DFT (r2SCAN) run on Ag₂SrGeSe₄ [I222, No. 23] finished: compression modulus = 40 GPa
DFT (r2SCAN) run on GaZn₂Ra₃ [C2/c, No. 15] finished: compression modulus = 21 GPa
r2SCAN+rVV10 run on ZrSc₂O [Cmmm, No. 65] finished: compression modulus = 103 GPa
r2SCAN+D4 run on PtTe2 [P-3m1] finished: compression modulus = 54 GPa
r2SCAN+rVV10 run on In₂Ca₂S₅ [P-3m1, No. 164] finished: compression modulus = 43 GPa
DFT-PBEsol run on Al₂Fe₃Si₃ [P-1, No. 2] finished: compression modulus = 186 GPa [experimental value: bulk modulus 152 GPa (polycrystal, 98% dense, ultrasonic sound velocities)]
DFT (r2SCAN) run on CoB [Pnma, No. 62] finished: compression modulus = 326 GPa
r2SCAN+D4 run on Te₂SeO₇ [Pmn2₁, No. 31] finished: compression modulus = 33 GPa